## trigonal cesium bismuth bromide
AM05 results
theoretical E_g (direct): 2.60 eV
lab value: optical gap = 2.6 eV (trigonal layered perovskite derivative, powder, UV-vis diffuse reflectance)

## rock-salt barium telluride, using the r2SCAN-rVV10 relaxed structure
GLLB-SC results
theoretical E_g (direct): 3.56 eV

## C12A7 (Ca12Al14O33) (#82)
PBE0 results
theoretical E_g (direct): 3.97 eV
lab value: Ca12Al14O33 (C12A7, I-43d): band gap = 7.0 eV

## zinc-blende ZnTe, using the r2SCAN-rVV10 relaxed structure
CAM-B3LYP results
theoretical E_g (direct): 4.68 eV
lab value: band gap = 2.26 eV

## α-tungsten hexachloride
DFT (LDA) results
theoretical E_g (direct): 1.36 eV

## potassium lead chloride (KPb2Cl5) (#14), using the r2SCAN-rVV10 relaxed structure
r²SCANh results
remark: it relaxed far from the starting structure
theoretical E_g (direct): 4.80 eV
lab value: band gap = 4.79 eV (monoclinic)

## orthorhombic lanthanum gallate (#62), r2SCAN-optimized structure
G0W0@HSE06 results
theoretical E_g (direct): 6.49 eV
lab value: band gap = 4.4 eV

## mercury indium sulfide thiospinel
r²SCAN, corrected for spin-orbit coupling results
theoretical E_g (direct): 1.16 eV
lab value: smallest direct gap = 1.75 eV (optical reflection)

## caesium sulfate (Cs2SO4) (#62)
r²SCAN0 results
theoretical E_g (direct): 8.28 eV

## LiGaSe2 (Pna21), on the r2SCAN structure
evGW0 results
theoretical E_g (direct): 3.97 eV
lab value: band gap = 3.34 eV (single crystal, 298 K)

## Pr2Te4O11 (#15), r2SCAN-optimized structure
hybrid DFT (HSE06) results
remark: 4f levels left out
theoretical E_g (direct): 4.84 eV

## rock-salt rubidium chloride (#225), using the r2SCAN-rVV10 relaxed structure
LAK results
theoretical E_g (direct): 5.48 eV
lab value: band gap = 8.2 eV (rocksalt, 80 K, direct, Γ15(3/2)-Γ1 interband threshold, optical absorption)

## vacancy-ordered double perovskite cesium hexabromotellurate, using the r2SCAN-rVV10 relaxed structure
B3LYP results
theoretical E_g (direct): 3.20 eV

## RbPSe6 (Pca21)
DFT (PBEsol) results
theoretical E_g (direct): 1.78 eV

## spinel ZnCr2S4 (Fd-3m)
DFT (LDA) results
theoretical E_g (direct): 0.22 eV

## KNb3O8 (Cmcm), on the r2SCAN structure
evGW0 results
theoretical E_g (direct): 5.10 eV

## In2Na2GeS6 (#9)
vdW-DF3-opt2 results
theoretical E_g (direct): 2.10 eV
lab value: band gap = 3.17 eV (powder, 298 K, UV-vis diffuse reflectance)

## YbKSiS4 (#4)
LAK results
theoretical E_g (direct): 0.33 eV

## CsGeI3 (R3m)
BLYP results
remark: it relaxed far from the starting structure
theoretical E_g (direct): 2.06 eV
lab value: band gap = 1.63 eV

## tetraindium tritelluride (In4Te3) (#58), using the r2SCAN-rVV10 relaxed structure
hybrid DFT (HSE06) results
theoretical E_g (direct): 0.48 eV
lab value: band gap = 0.46 eV

## barium pentatitanate (BaTi5O11) (#14)
r²SCANh results
theoretical E_g (direct): 4.04 eV

## tetragonal spinel lithium zinc niobate
DFT (LDA) results
theoretical E_g (direct): 3.03 eV

## thallium tetrathiophosphate (Tl3PS4) (#62), using the r2SCAN-rVV10 relaxed structure
hybrid DFT (HSE06) results
theoretical E_g (direct): 2.63 eV
lab value: band gap = 2.2 eV (from P K emission and absorption edges, error 0.3 eV, X-ray emission and absorption)

## tetragonal CsPb2Br5 (I4/mcm), on the r2SCAN+rVV10 structure
PBE0 results
theoretical E_g (direct): 4.80 eV

## europium iron garnet (Eu3Fe5O12) (#230)
hybrid DFT (HSE06) results
theoretical E_g (direct): 2.95 eV

## chalcopyrite silver gallium telluride
r²SCANh results
theoretical E_g (direct): 1.29 eV
lab value: band gap = 1.32 eV (chalcopyrite, 300 K)

## pyrite-type zinc disulfide, r2SCAN-optimized structure
GLLB-SC results
theoretical E_g (direct): 2.85 eV

## gallium antimonide-I
r²SCAN, corrected for spin-orbit coupling results
theoretical E_g (direct): 0.20 eV
lab value: band gap = 0.75 eV (zincblende, 300 K)

## InHg7S6Cl5 (#2), using the r2SCAN-rVV10 relaxed structure
DD-r²SCANH with spin-orbit coupling results
theoretical E_g (direct): 3.05 eV

## sodium hexatitanate (Na2Ti6O13) (#12), r2SCAN-optimized structure
CAM-B3LYP results
theoretical E_g (direct): 7.78 eV
lab value: band gap = 3.5 eV (powder)

## spinel disodium tungstate
BEEF-vdW results
theoretical E_g (direct): 5.17 eV

## hexagonal yttrium orthoaluminate (#194), r2SCAN-optimized structure
r²SCAN0 results
theoretical E_g (direct): 6.86 eV